r²SCAN predicts that polar orthorhombic (Pca21) HfO2 with uncompensated vacancies on 1.56% of the O sites ((001) film at +2% biaxial strain, Hf32O63 cell) (remark: not checked against measurements) has a cell length a of 5.349 Å, a lattice constant b of 5.130 Å and a cell length c of 4.996 Å.

r²SCAN gives tetragonal copper arsenide (Cu2As) (P4/nmm) a cell length a of 3.7798 Å and a cell length c of 5.8661 Å. Experiment gives Cu2As (P4/nmm) a = 3.788, c = 5.942 Å.

DFT-LDA gives zinc blende Al0.67Sc0.33N with Gd on 4.17% of the cation sites (stress-free, one quasi-random Al30Sc16Gd2N48 cell) (remark: not checked against measurements) a cell length a of 4.532 Å.

r2SCAN+rVV10 gives zincblende GaN with 25% Gd cation substitution (zero pressure, one Ga36Gd12N48 SQS) (remark: not checked against measurements) a cell length a of 4.690 Å.

GGA-PBEsol gives a perovskite cell of 8 SrTiO3 units with 4 of its strontium atoms replaced by calcium (one quasi-random cell, (001) film at -2% biaxial strain, space group P42mc, pseudocubic axes a ≤ b) (remark: not checked against measurements; for one orientation of the dopants) an a-axis length of 3.786 Å, a lattice parameter b of 3.786 Å, a unit-cell dimension c of 4.014 Å and a volume per formula unit of 57.52 Å3.

GGA-PBEsol predicts that rutile TiO2 ((100) film strained 50% of the way to the lattice of WO2, space group C2, the ideal rutile cell's axes) (remark: not checked against measurements) has an a-axis length of 4.567 Å, a lattice parameter b of 4.742 Å, a unit-cell dimension c of 2.854 Å and a volume per formula unit of 30.90 Å3.

GGA-PBEsol gives cubic TiRe intermetallic (Pm-3m) a cell length a of 3.0836 Å. In experiments on TiRe (Pm-3m), a = 3.104 Å (diffraction).

r2SCAN+rVV10 predicts that Hf0.5Zr0.5O2:Y (Pca2₁, 6.25% cation-site substitution, 1.56% of O sites vacant for charge balance) ((001) thin film under +3% biaxial strain, one quasirandom Hf15Zr15Y2O63 supercell) (remark: not checked against measurements) has a cell length a of 5.420 Å, a lattice constant b of 5.207 Å and a cell length c of 5.008 Å.

RPBE predicts that cubic ReO3 has a cell length a of 3.793 Å. As measured, it has a = 3.734 Å (simple cubic).

RPBE gives cubic Co (Fm-3m) (FM spin configuration) a cell length a of 3.554 Å. Measurements on it find a = 3.55 Å (fcc (β), 293 K).

DFT-LDA predicts that zinc blende AlN with Zn on 25% of the cation sites and W on 8.33% of the cation sites (stress-free, one quasi-random Al32Zn12W4N48 cell) (remark: not checked against measurements) has a cell length a of 4.420 Å.

r²SCAN gives orthorhombic hafnium rhodium silicide (HfRhSi) (Pnma) (cell setting with b < a < c) a cell length a of 6.487 Å, a lattice parameter b of 3.899 Å and a cell length c of 7.410 Å.

r²SCAN gives rock salt AlN with compensating vacancies on 4.17% of the cation sites and compensating vacancies on 4.17% of the N sites (stress-free, Al46N46 cell) a cell length a of 4.052 Å.

HSE predicts that wurtzite-structure AlN with an overall cation-site Y fraction of 25% and the dopants placed only in every other basal plane (unstrained Al36Y12N48 supercell) (remark: not checked against measurements) has a cell length a of 3.282 Å and a cell length c of 5.178 Å.

GGA-PBEsol gives planar-constrained hexagonal h-AlN with 8.33% of the cations replaced by Lu (epitaxially strained to the (0001) plane of the wurtzite phase at -2% biaxial strain, single Al44Lu4N48 SQS) (remark: not checked against measurements) a cell length a of 3.101 Å and a cell length c of 4.589 Å.

r2SCAN+rVV10 predicts that B-doped wurtzite AlN with B on 8.33% of cation sites ((0001) thin film under -2% biaxial strain, one quasirandom Al44B4N48 supercell) (remark: not checked against measurements) has a cell length a of 3.000 Å and a cell length c of 4.960 Å.

DFT-LDA predicts that polar orthorhombic (Pca21) Hf0.25Zr0.75O2 with uncompensated vacancies on 1.56% of the O sites (stress-free, one quasi-random Zr24Hf8O63 cell) (remark: not checked against measurements) has a cell length a of 5.204 Å, a lattice constant b of 5.007 Å and a cell length c of 5.012 Å.

r²SCAN gives wurtzite Al0.75Sc0.25N with Zr on 6.25% of the cation sites and compensating vacancies on 2.08% of the cation sites ((0001) film at +1% biaxial strain, one quasi-random Al32Sc12Zr3N48 cell) (remark: not checked against measurements) a cell length a of 3.311 Å and a cell length c of 4.892 Å.

r²SCAN predicts that a random zinc-blende ZnSe0.75S0.25 alloy has a unit cell parameter a of 5.596 Å, a mean Se-Zn bond length of 2.448 Å and a mean S-Zn bond length of 2.354 Å.

DFT-LDA gives zincblende AlN with 25% Gd cation substitution (zero pressure, one Al36Gd12N48 SQS) (remark: not checked against measurements) a cell length a of 4.561 Å.

DFT-LDA gives Sc-doped wurtzite AlN with Sc on 41.7% of cation sites, filling adjacent (0001) planes one after another (unstrained Al28Sc20N48 supercell) a cell length a of 3.247 Å and a cell length c of 5.096 Å.

RPBE gives cubic Ni (Fm-3m) a cell length a of 3.554 Å. When it is measured, a = 3.524 Å (fcc).

GGA-PBEsol predicts that hexagonal wurtzite AlN having Mg on 12.5% of its cation sites and compensating vacancies on 4.17% of its N sites (zero pressure, one Al42Mg6N46 SQS) (remark: not checked against measurements) has a cell length a of 3.156 Å and a cell length c of 5.012 Å.

HSE predicts that Be-doped wurtzite ZnO with Be on 50% of cation sites (zero pressure, one Zn24Be24O48 SQS) (remark: not checked against measurements) has a cell length a of 2.975 Å and a cell length c of 4.789 Å.